First-principles data

| Crystal | Symmetry | System | experiment | Functional | Remark | Result |
|---|---|---|---|---|---|---|
| GaN (gallium nitride) | - | - | band gap = 3.5 eV (hexagonal, 0 K) | HSE06@PBE | - | calculated lowest direct bandgap 2.900 eV |
| CoAgAl | P3m1 | - | - | SevenNet-0 (machine-learned potential) | - | lowest zone-center optical phonon frequency (negative if imaginary) 82.33 cm^-1 |
| BiInSe3 | - | isolated sheet, +1.6% biaxial strain in its plane | - | CHGNet 0.3.0 (machine-learned potential) | - | energy difference ΔE with respect to the unstrained lattice 1.187 meV atom⁻¹; mean in-plane 2D stress (positive = tensile) 0.378 N/m |
| Ba2SmV2O7 | I4/mmm, tetragonal | - | - | PBE+U | - | unit-cell parameter a 4.012 Å; cell length c 20.72 Å |
| HfSiC2 | P63mc | - | - | GGA-PBE | - | lowest zone-center optical phonon frequency (negative if imaginary) 45.49 cm^-1 |
| Cu2FeSnS4 (CFTS) | Fmm2, orthorhombic | - | Cu2FeSnS4 (I-42m): formation enthalpy = -417.3 kJ/mol (298.15 K, calorimetry of reaction from binary sulfides) | PET-OMat-S (machine-learned potential) | - | formation enthalpy -0.3 eV per atom |
| GeSiO4 | P2_1/c, monoclinic | +2% uniaxial strain along [001] | - | GW (G₀W₀@PBE) | - | calculated E_g 4.9 eV |
| ZnSiN2 (zinc silicon nitride) | P-6m2, hexagonal | at 4 GPa | - | rev-vdW-DF2 | - | calculated E_g 0.0 eV |
| ScSbSeSTe | - | isolated sheet, -1% biaxial strain in its plane | - | GGA-PBE | doubtful | IP 6.0 eV |
| ZnGeO3 (zinc metagermanate) | C2/c, monoclinic | +3.6% uniaxial strain along [001] | - | HSE | - | calculated E_g 4.0 eV |
| CSiO4 | P-3m1, trigonal | - | - | MACE-MPA-0 (machine-learned potential) | - | formation enthalpy -1.5 eV per atom |
| L12 YAl3 | Pm-3m | - | - | optB88-vdW | - | mean atomic volume 19 Å^3/atom |